First-principles data

## HfAuCu₄ in F4̄3m
r2SCAN results
lattice constant a: 6.885 Å
density ρ: 12.81 g/cc
average nearest-neighbor distance: 2.572 Å

## NbRu₃O₈ in C2/m, at p = 5 GPa
PBEsol results
DOS near EF (about ±0.4 eV): 0.694 states/eV per atom

## MoCo3Si5 in I-4m2
GFN1-xTB (tight binding) results
incompressibility: 159 GPa

## Ba2VO4 in I4/mmm
r2SCAN results
incompressibility: 98 GPa

## C12H12Cl4CuN2 in P-1
BEEF-vdW results
atomic volume: 13 A^3/atom
experiment: volume 11.58 Å³/atom (273 K, diffraction)

## FeCo₃Cd₄ in P4/mmm
OFR2 results
net magnetization: 0.8 μB/atom

## MnV₅B₈ in C2, (100) biaxial strain, ε = -1.5%
rVV10 results
calculated band gap: 0.0 eV

## NaPbRhH6 in F-43m
r2SCAN results
atomic volume: 11 A^3/atom

## SrMnZnSb in P4/nmm
PBEsol+DMFT results
remark: not the ground state
largest long-lived d-shell local moment in the paramagnetic state: 3.140 μ_B
largest equal-time local magnetic moment of any d shell: 3.376 μ_B

## La₃In₂Ga in P3̄m1, (112̄0) biaxial strain, ε = +1.6%
r2SCAN results
lattice constant a: 5.557 Å
unit-cell edge length c: 6.878 Å
density ρ: 6.550 g/cc
average nearest-neighbor distance: 3.337 Å
minimum first-shell coordination distance d_min of In: 3.348 Å
longest In bond length in the first coordination shell: 3.997 Å

## LaPtAuGa2 in P4/nmm
MS-PBEl results
heat of formation: -1.0 eV/atom

## BaSnCl₄ in P4/mmm
QSGW results
calculated band gap: 4.9 eV

## C₇H₅F₂NO in P2₁, at p = 2 GPa
rVV10 results
minimum optical phonon frequency ω_min at the Γ point (imaginary modes negative): 67.47 cm-1

## Ga₈In₄AsPSb₁₀ in Cm
PET-OMAD-S (machine-learned potential) results
incompressibility: 47 GPa

## LaAuO2 in P2/c
MACE-MPA-0+D3(BJ) (machine-learned potential) results
heat of formation: -2.3 eV/atom

## NiTlSe in C2/m
vdW-DF-cx results
DOS near EF (about ±0.2 eV): 0.319 states/eV per atom

## Bi3SbS3 in P21/m, -2% biaxial strain in the (100) plane
PBEsol results
calculated band gap: 0.2 eV

## Ba₂In in P6̄2m
HSE12 results
remark: without LO-TO splitting
top zone-centre optical mode: 101 cm-1

## Xe in P6₃/mmc
HSE06+BSE results
Eb^exc of the direct-exciton ground state: 1.534 eV
lowest bright exciton energy: 5.849 eV
index of refraction n at a wavelength of 589 nm accounting for electron-hole attraction: 1.596
experiment: Xe (solid, Fm-3m): exciton binding energy 1 eV (single crystal, n=1 Frenkel exciton), refractive index 1.485 (at 589 nm, 80 K)

## CoCu₃Al₄ in P4/mmm
MACE-MPA-0 (machine-learned potential) results
atomic volume: 13 A^3/atom

## PbGe3Te4 in Cm
HSE06 results
energy per atom referenced to the R3m atomic arrangement: -13.43 meV/atom

## Ba2AlNbO6 in Fm-3m, +1% biaxial strain in the (111) plane
DD-r²SCANH results
calculated band gap: 5.2 eV

## RuCo₄Ni₅ in P3m1
TM results
remark: doubtful: it includes the strain energy of another functional's geometry
heat of formation: 0.1 eV/atom

## KLaZr₂O₆ in P4/mmm
r2SCAN results
density ρ: 5.368 g/cc
average nearest-neighbor distance: 2.226 Å
lattice constant a: 4.116 Å
unit-cell edge length c: 8.335 Å
mean distance between the zirconium site and the 6 closest atoms: 2.081 Å

## Hf3Si2 in P4/mbm
SevenNet-l3i5 (machine-learned potential) results
atomic volume: 18 A^3/atom

## Cr3Si-type Nb₃Al
PET-OMAD-S (machine-learned potential) results
atomic volume: 17 A^3/atom

## CsKPdSi₂ in P6̄m2
r2SCAN results
incompressibility: 20 GPa

## Sb3S2 in I4/mmm
HSE06 results
calculated band gap: 0.0 eV

## Ta₆InBi in Pm3̄
HSE12s results
DOS near EF (about ±0.2 eV): 0.731 states/eV per atom

## B2 RhFe
SevenNet-l3i5 (machine-learned potential) results
c11: 166.6 GPa
c12: 185.2 GPa
c44: 87.54 GPa

## ordered BiSe₀.₂S₀.₈ in Immm
LDA results
remark: without LO-TO splitting
top zone-centre optical mode: 221 cm-1

## ordered Ga₀.₆₂₅Al₀.₃₇₅P in Amm2, uniaxial [001] strain of -3%, laterally clamped
PBEsol results
strain energy Es: 7.919 meV/atom
axial stress under uniaxial loading (tensile positive): -4.069 GPa